Ga$_{3}$Rh$_{4}$Ge in P4/mmm, tetragonal; r2SCAN meta-GGA (remark: without LO-TO splitting); highest zone-center phonon 237 cm⁻¹
CrBiO4 in C2/c; DFT (PBEsol) (remark: doubtful: it relaxed to a cell whose proportions differ from the given one's by over 8%; without LO-TO splitting); highest zone-center phonon 777 cm⁻¹
RhNiP in F-43m; SOGGA (remark: without LO-TO splitting); highest zone-center phonon 365 cm⁻¹
InAl3As2Sb2 in R3m, at 6 GPa; r2SCAN meta-GGA (remark: without LO-TO splitting); highest zone-center phonon 402 cm⁻¹
2H-niobium disulphide, +1.2% isotropic strain within the (0001) plane; r²SCAN+D3(BJ) (remark: without LO-TO splitting); highest zone-center phonon 396 cm⁻¹; vs experiment: unstrained NbS2 (3-layer polytype, R3m): highest zone-centre phonon = 450 cm⁻¹ (Raman spectroscopy)
PbSrCl$_{2}$I$_{2}$ in P$\bar{1}$, triclinic; vdW-DF-C09 (remark: without LO-TO splitting); highest zone-center phonon 204 cm⁻¹
Mo$_{2}$TiWTe$_{8}$ in Pmm2, orthorhombic, at 0.5 GPa; r²SCAN+rVV10 (remark: without LO-TO splitting); highest zone-center phonon 286 cm⁻¹
anatase hafnia, at 3 GPa; PET-OMAD-S (machine-learned potential) (remark: without LO-TO splitting); highest zone-center phonon 655 cm⁻¹; vs experiment: HfO2 (P21/c) at ambient pressure: highest zone-centre phonon = 773 cm⁻¹ (Raman scattering)
BiIn$_{2}$AgS$_{2}$ in I$\bar{4}$m2, tetragonal; MACE-MPA-0 (machine-learned potential) (remark: without LO-TO splitting); highest zone-center phonon 253 cm⁻¹
Ag$_{2}$Nb in P6/mmm, hexagonal, at 12 GPa; DFT (PBEsol) (remark: without LO-TO splitting); highest zone-center phonon 231 cm⁻¹
Nb$_{2}$HfN in P4/nmm, tetragonal; r2SCAN meta-GGA (remark: without LO-TO splitting); highest zone-center phonon 539 cm⁻¹
Co$_{3}$PtSr$_{2}$ in R$\bar{3}$m, rhombohedral; MACE-MPA-0 (machine-learned potential) (remark: without LO-TO splitting); highest zone-center phonon 167 cm⁻¹
lithium orthoniobate in I4/mmm, tetragonal, at 3 GPa; DFT (PBEsol) (remark: without LO-TO splitting); highest zone-center phonon 692 cm⁻¹
WGe in P2$_{1}$3, cubic, -3% uniaxial strain parallel to [111]; SevenNet-l3i5 (machine-learned potential) (remark: without LO-TO splitting); highest zone-center phonon 246 cm⁻¹
ordered Hf$_{0.5}$Zr$_{0.5}$S$_{1.5}$Se$_{0.5}$ in Pm, monoclinic, uniaxial [001] strain of +2%, laterally clamped; rVV10 (remark: without LO-TO splitting); highest zone-center phonon 300 cm⁻¹
IrV in Pmma, orthorhombic, with the lattice vectors of CrIr; DFT (PBEsol) (remark: without LO-TO splitting); highest zone-center phonon 297 cm⁻¹
Al$_{3}$NiCoRu in P4mm, tetragonal; DFT (PBEsol) (remark: without LO-TO splitting); highest zone-center phonon 394 cm⁻¹
lead metaniobate in C2/m, monoclinic, +1.5% isotropic strain within the (001) plane; MACE-MPA-0 (machine-learned potential) (remark: without LO-TO splitting); highest zone-center phonon 796 cm⁻¹
InZrSeS in R3m, rhombohedral; MACE-MPA-0 (machine-learned potential) (remark: without LO-TO splitting); highest zone-center phonon 268 cm⁻¹
Rh$_{3}$AsP in I2$_{1}$2$_{1}$2$_{1}$, orthorhombic, +1.6% isotropic strain within the (100) plane; r2SCAN meta-GGA (remark: without LO-TO splitting); highest zone-center phonon 386 cm⁻¹
B$_{2}$NP in P3m1, trigonal, under biaxial strain of +3% in the (10$\bar{1}$0) plane, other dimensions fixed; N12 (remark: without LO-TO splitting); highest zone-center phonon 895 cm⁻¹
CuPtCaSi$_{2}$ in I$\bar{4}$m2, tetragonal; DFT (PBEsol) (remark: without LO-TO splitting); highest zone-center phonon 412 cm⁻¹
rock-salt ScSe in Fm-3m, +1.5% biaxial strain in the (110) plane; optB88-vdW (remark: without LO-TO splitting); highest zone-center phonon 232 cm⁻¹
Ca3SeC3 in P-6m2; WC (remark: without LO-TO splitting); highest zone-center phonon 1730 cm⁻¹